AlGa$_3$In$_2$As$_6$ (Cm), ε_[100] = +1%, uniaxial
functional: DFT-PBEsol
volume per atom: 24.6 Å^3/atom

Ga$_7$SbAs$_8$ (Pm)
functional: DFT-r2SCAN
volume per atom: 24.0 Å^3/atom

tetragonal Cs3ZnCl5 (I4/mcm, no. 140), uniaxial strain ∥ [100]: +1.5%
functional: DFT-PBEsol
volume per atom: 33.4 Å^3/atom
measured: unstrained Cs3ZnCl5 (I4/mcm): volume 34.39 Å³/atom (292 K, diffraction)

Co$_9$NbTaTi (P4mm), under biaxial strain of +2.4% in the (001) plane
functional: PET-OMAD-S (machine-learned potential)
volume per atom: 11.6 Å^3/atom

PbSiP2 (P3m1), at 4 GPa
functional: PBE+D3(BJ)
volume per atom: 23.0 Å^3/atom

AuScNAs (R3m), at a pressure of 3 GPa
functional: DFT-PBEsol
volume per atom: 18.0 Å^3/atom

TaMoN2 (P-3m1)
functional: PET-OMAD-S (machine-learned potential)
volume per atom: 10.2 Å^3/atom

Pd
functional: LAK
volume per atom: 16.3 Å^3/atom
measured: volume 14.75 Å³/atom (diffraction)

FeGe$_2$ (Fmmm), at a pressure of 20 GPa
functional: MACE-MPA-0 (machine-learned potential)
volume per atom: 12.8 Å^3/atom

tetragonal perovskite NbKO$_3$
functional: DFT-PBEsol
volume per atom: 12.8 Å^3/atom
measured: volume 12.98 Å³/atom (diffraction)

TiHfPb$_2$O$_6$ (P4/mmm), at a pressure of 6 GPa
functional: DFT-PBEsol
volume per atom: 12.7 Å^3/atom

GaAlCO (R3m), at a pressure of 20 GPa
functional: DFT-r2SCAN
volume per atom: 10.6 Å^3/atom

ZrHfSe$_4$ (P-3m1), under biaxial strain of +2% in the (0001) plane
functional: PET-OMAD-S+D3(BJ) (machine-learned potential)
volume per atom: 23.2 Å^3/atom

Zn$_3$MgO$_4$ (Cm)
functional: rigid-ion Morse (force field)
volume per atom: 11.7 Å^3/atom

CsCdBr3 (P63/mmc), -1% uniaxial strain along [11-20]
functional: PBE+D3(BJ)
volume per atom: 33.9 Å^3/atom
measured: unstrained CsCdBr3 (P63mc): volume 34.87 Å³/atom (293 K, diffraction)

NbCsS$_3$ (Pm-3m)
functional: SevenNet-0 (machine-learned potential)
volume per atom: 24.0 Å^3/atom

AlYO3 (P3m1)
functional: MS2
volume per atom: 12.0 Å^3/atom
measured: AlYO3 (P63/mmc): volume 12.34 Å³/atom (diffraction)

La2VMoN4 (P-6m2), +1% biaxial strain in the (0001) plane
functional: DFT-PBE
volume per atom: 12.7 Å^3/atom

TiNi (R-3m)
functional: MEAM (force field)
volume per atom: 14.1 Å^3/atom
measured: TiNi (P21/m): volume 13.69 Å³/atom (diffraction)

Ir$_2$TiLi (Fm-3m)
functional: PET-OMAD-S (machine-learned potential)
volume per atom: 13.2 Å^3/atom

SrTiO3 (P4mm)
functional: DFT-PBE
volume per atom: 12.4 Å^3/atom
measured: SrTiO3 (Pm-3m): volume 11.91 Å³/atom (diffraction)

NiCoHfSi$_2$ (C2)
functional: DFT-PBE
volume per atom: 13.5 Å^3/atom

Cu$_6$Pt (R-3m), under biaxial strain of -2% in the (0001) plane
functional: DFT-r2SCAN
volume per atom: 12.0 Å^3/atom

rock-salt YSb (Fm-3m)
functional: SevenNet-l3i5 (machine-learned potential)
volume per atom: 30.0 Å^3/atom
measured: volume 29.28 Å³/atom (diffraction)